Calculated properties

AgBe2AlTe4 (I-4, #82)
functional: HSE06
calculated least direct gap: 2.35 eV
density: 5.26 g/cm³
energy above competing phases: 38 meV/atom

Na5Fe4O9 (Imm2, #44)
functional: r2SCAN+U
calculated least direct gap: 1.53 eV

HfTi2N3Cl3 (P2/c, #13)
functional: HSE06
calculated least direct gap: 2.00 eV

La3CuSnS7 (P63, #173)
functional: r2SCANh
calculated least direct gap: 2.85 eV
calculated band gap with spin-orbit coupling: 2.83 eV
density: 4.83 g/cm³
energy above competing phases: -43 meV/atom
experiment: density = 4.922 g/cm³ (hexagonal, calculated from X-ray cell)

AgInTe2 (I-42d)
functional: HSEsol
calculated least direct gap: 0.96 eV
density: 6.04 g/cm³
energy above competing phases: -52 meV/atom
experiment: smallest direct gap = 1.12 eV (300 K, absorption), density = 6.12 g/cm³ (chalcopyrite, X-ray)

Ca2BN2(N3) (R-3m, #166)
functional: r2SCAN+rVV10
calculated least direct gap: 2.93 eV

CsSr2Cl5 (P4/mmm, #123)
functional: HSE06
calculated least direct gap: 6.29 eV

Na2UTe2O10 (C2/m, #12)
functional: HSE06
calculated least direct gap: 4.02 eV

manganese(IV) fluoride (I41/a, #88)
functional: r2SCAN+U
calculated least direct gap: 2.64 eV

CsCrH3 (P3121, #152)
functional: r2SCAN
calculated least direct gap: 1.34 eV

Ag2SrSnTe4 (I222, #23)
functional: HSE06
calculated least direct gap: 0.07 eV

Na5Te3 (I4/m, #87)
functional: HSE06
calculated least direct gap: 2.23 eV

double perovskite barium calcium tungsten oxide (Fm-3m, #225)
functional: HSE06
calculated least direct gap: 4.32 eV
experiment: Ba2CaWO6 (I4/m): band gap = 3.6 eV (powder, diffuse reflectance)

V5O4H(OH) (Cm, #8)
functional: r2SCAN+U+rVV10
calculated least direct gap: 0.13 eV

CaBi2SeS3 (R3m, #160)
functional: HSE06+D3
calculated least direct gap: 1.50 eV
density: 6.04 g/cm³
energy above competing phases: 38 meV/atom

FeTiO3 (Pna21)
functional: r2SCAN+U
calculated least direct gap: 1.72 eV

GaAl2N3 (Cm, #8)
functional: HSE06
calculated least direct gap: 4.72 eV
density: 4.28 g/cm³
energy above competing phases: 6 meV/atom
experiment: GaAl2N3 (alloy, P63mc): band gap = 4.87 eV (film, optical transmittance and reflectance)

InAlSnCl6 (Pna21, #33)
functional: HSEsol
calculated least direct gap: 4.53 eV
density: 2.56 g/cm³
energy above competing phases: 36 meV/atom

BaFe2Te2Se (Amm2, #38)
functional: r2SCAN
calculated least direct gap: 0.93 eV

SmCrO3 (R-3c)
functional: PBE
remark: 4f levels left out
calculated least direct gap: 1.59 eV

Na4OI2 (I4/mmm, #139)
functional: HSE06
calculated least direct gap: 3.66 eV

Na2ThF6 (P321, #150)
functional: HSE06
calculated least direct gap: 9.17 eV

K4La7Cl25 (Pm)
functional: HSEsol
calculated least direct gap: 5.48 eV
density: 3.47 g/cm³
energy above competing phases: 18 meV/atom

SCl5F (P-43m, #215)
functional: r2SCAN+D4
calculated least direct gap: 2.22 eV